Calculations on CaCu5-type GdCo₅ with r²SCAN yield a density of states within about 0.4 eV of the Fermi energy of 1.087 states/eV per atom, an electron spin polarization in an energy window around EF of -73.33 % and a largest local spin magnetic moment μ_spin of 6.599 μB.
With PBEsol, we obtain for the (11-20) surface of MgCdZn2S4 [R3m] (3.9 Å film) an E_surf of 0.40 J m-2.
With PBE, we obtain for Ta₂MoCo [Fm3̄m] a lowest zone-centre optic mode frequency (negative when imaginary) of 141.8 cm^-1.
Calculations on a neutral vacancy on the Ni sublattice in PdNiSi₄ [R3̄m] (24-atom cell, chemical potentials of the pure elements) with PBE (remark: doubtful: it includes the strain energy of another functional's geometry) yield a defect formation energy of 2.04 eV.
Calculations on the (112̄0) surface of La₂O₂Se [P3̄m1] (8.1 Å thick film) with PBEsol yield a VBM depth below vacuum of 4.16 eV.
With PBE, we obtain for the (001) surface of FeB-type TiSi [Pnma] (7.5 Å film) a density of states within about 0.2 eV of the Fermi energy of 1.077 states/eV per atom.
Calculations on a neutral Ta antisite on the In site in monoclinic InTaO₄ (24 atoms per supercell) with PBEsol yield an average outward relaxation of the first-neighbor shell around the defect of -0.128 angstrom and a maximum host-atom displacement of 0.151 angstrom.
With r2SCAN+D3(BJ), we obtain for InAl₂N₂As [P3m1] a density of states within about 0.2 eV of the Fermi energy of 0.098 states/eV per atom.
With mBJ, we obtain for a neutral vacancy on the C sublattice in wurtzite SiC (36 atoms per supercell) a calculated max. energy gap near EF of 2.032 eV and a calculated HOMO-LUMO energy gap ΔEHL of 0.000 eV. Experimentally, undoped SiC (P63mc) has a band gap of 3.33 eV (optical).
Calculations on the (001) surface of rock-salt TaC [Fm3̄m] (8.9 Å thick film) with revPBE yield a density of states within about 0.2 eV of the Fermi energy of 0.305 states/eV per atom.
Calculations on a neutral vacancy on the Se sublattice (next to 2 Bi and 1 Sb) in a sheet of BiSbSe₂Te (20 atoms per supercell) with PBEsol yield a distance between the outermost atomic planes of 7.167 angstrom, an average outward relaxation of the first-neighbor shell around the defect of -0.056 angstrom and a maximum host-atom displacement of 0.161 angstrom.
Calculations on InAlO₃ [C2/m] with MACE-MPA-0+D3(BJ) (machine-learned potential) yield a formation energy of -2.48 eV atom⁻¹.
Calculations on Nb₂CN [P4/mmm] with LDA yield a density of states within about 0.4 eV of the Fermi energy of 0.432 states/eV per atom.
With optB88-vdW, we obtain for a 2D sheet of MoSSe [P6₃mc] (N = 2 layers) (remark: doubtful) a VBM depth below vacuum of 4.74 eV.
With r²SCAN, we obtain for In₃Ga₂P₃As₂ [Cm] a lattice parameter a of 7.110 angstrom, a cell parameter along the b axis of 4.105 angstrom and a c lattice constant of 16.99 angstrom.
Calculations on epsilon-TaN [P6̄2m] with PBEsol yield a lattice parameter a of 5.177 angstrom, a c lattice constant of 2.893 angstrom, a density ρ of 14.46 g/cm³, a mean nearest-neighbor separation of 2.074 angstrom and a minimum nearest-neighbour distance of 2.036 angstrom. When TaN (P-62m) is measured, a = 5.191, c = 2.906 Å (ε, hexagonal) and the density is 13800 kg/m³ (ε, hexagonal).